H2CdO2 (P-3m1), +2% biaxial strain in the (0001) plane
functional: PET-OMAD-S+D3(BJ) (machine-learned potential)
cell volume per atom: 9.6 Å³ per atom
experiment: unstrained H2CdO2 (Cm): volume = 9.85 Å³/atom (diffraction)

V3W intermetallic (Fm-3m)
functional: PBEsol
density of states N(E) averaged over approximately EF ± 0.4 eV: 1.245 states/eV per atom
highest zone-center phonon frequency of the computed cell: 285.1 cm-1
ΔE_mix vs. Im-3m V and Im-3m W: -41.29 meV/atom